According to DFT-PBEsol, a (10-10) film of MoP (about 14 Å thick, with As for the outermost P) has an electron work function of 4.7 eV.

At the DFT-PBEsol level, W₃Ti₂SiC₆ (P6̄2m) shows a ΔEf of -0.1 eV/atom.

At the DFT (LDA) level, the (112̄0) facet of α-germanium(II) telluride (R3m) (4.2 Å thick film) (remark: doubtful: it includes the strain energy of another functional's geometry) shows a γ_surf of 0.4 J m-2.

According to BLYP, the (100) facet of α-cristobalite silicon(IV) oxide (P4₁2₁2) (10.2 Å thick film) (remark: doubtful: it includes the strain energy of another functional's geometry) has a γ_surf of 1.8 J m-2. Experimentally, SiO2 (phase not stated) has a mean surface energy of 0.287 J/m² (surface free energy in vacuo).

According to DFT (r2SCAN), beta-Ga2O3 (C2/m) has a cell volume per atom of 11 Å^3/atom. In experiments on it, the volume is 10.44 Å³/atom (273 K, diffraction).

According to DFT-PBEsol, K₃RbSeS₄ (R3m) (remark: doubtful: it includes the strain energy of another functional's geometry) has an energy of mixing ΔE_mix (reference states: Rb₄SeS₄ and K₄SeS₄, both in space group P4̄3m) of 2.484 meV per atom.

According to DFT (r2SCAN), the (110) facet of SnSSe (Imma) (8.0 Å thick film) has an EA of 5.1 eV.

According to DFT-PBE, Bi₂Sb₂Se₃Te₃ (Cm) has a closest atom–atom distance of 2.734 Å.

According to MACE-MPA-0+D3(BJ) (machine-learned potential), an I_Se center (site 5 of 7) in ordered AlSe₀.₈₇₅S₀.₁₂₅ (Pm) (1 of 14 replaced) has an energy of substitution of 0.6 eV.

According to EAM (force field), Zr (zirconium) (Fm3̄m) has a cell volume per atom of 23 Å^3/atom. In the lab, Zr (Im-3m) shows a volume of 23.72 Å³/atom (diffraction).

According to MACE-MPA-0 (machine-learned potential), an In_Mg center in MgScGaO₄ (R3m) (1 of 4 replaced) has an energy of substitution of 3.3 eV.

According to MACE-MPA-0 (machine-learned potential), CaMgH4 (P21/m) has a K0 of 42 GPa.

According to TPSS, a neutral F interstitial in SnGe2 (P3m1) (24-atom cell) has a mean density of states in a window of roughly ±0.4 eV centred on EF of 0.133 states/eV per atom.

At the DFT-PBEsol level, the (100) facet of Fe₂Ni₃ (C2/m) (10.8 Å thick film) shows a mean density of states in a window of roughly ±0.2 eV centred on EF of 1.065 states/eV per atom, a spin polarisation near the Fermi level of -69.95 % and a largest on-site spin moment of 2.870 μ_B.

At the DFT-PBE level, Si₄C₃Sn (Cm) shows a computed E_gap of 0.0 eV.

According to PBE+D3(BJ), a 2D form of MoSeTe (P3̄m1) (number of layers: 2) has an EA of 3.5 eV.

At the SevenNet-0 (machine-learned potential) level, Na₂TaSbO₆ (P2₁/c) shows a cell volume per atom of 12 Å^3/atom.

According to WC, the (001) facet of beta-molybdenum monoboride (7.7 Å thick film) has a mean density of states in a window of roughly ±0.2 eV centred on EF of 0.686 states/eV per atom.

According to DFT-PBE, a Pb_Ba center (site 1 of 2) in Ba₃ZrRu₂O₉ (P6₃/mmc) (1 of 6 replaced) has a lattice constant a of 5.822 Å, a unit-cell parameter c of 14.45 Å, an average bond length at the dopant site (12 nearest neighbors) of 2.936 Å and a relative change in mean atomic volume of -0.195 %.

According to DFT (LDA), a Bi_Te[0] center (3-fold site) in GeBi₂Te₄ (R3̄m) (supercell size: 28 atoms) has a computed widest band gap in the vicinity of the Fermi level of 0.383 eV and a computed ε(lowest unoccupied) − ε(highest occupied) of 0.000 eV. When undoped GeBi2Te4 (trigonal, R-3m) is measured, the band gap is 0.19 eV.

According to DFT-PBE, the (110) surface of VAu4 (I4/m) (9.2 Å film) has a mean density of states in a window of roughly ±0.2 eV centred on EF of 0.868 states/eV per atom, a spin polarisation near the Fermi level of 62.33 % and a largest on-site spin moment of 2.133 μ_B.

According to hybrid DFT (HSE06), the (112̄0) facet of In₂AlNP₂ (P3m1) (3.8 Å thick film) has a VBM depth below vacuum of 6.2 eV.

At the DFT-PBE level, TaMoN₂ (P6₃/mmc) shows a cell volume per atom of 11 Å^3/atom.

According to DFT-PBE, a V_O[0] center in Sr₂LaRuO₆ (R3̄) (supercell size: 30 atoms) (remark: not the ground state) has a total spin moment ms of the cell of 5 μ_B and a largest on-site spin moment of 1.577 μ_B.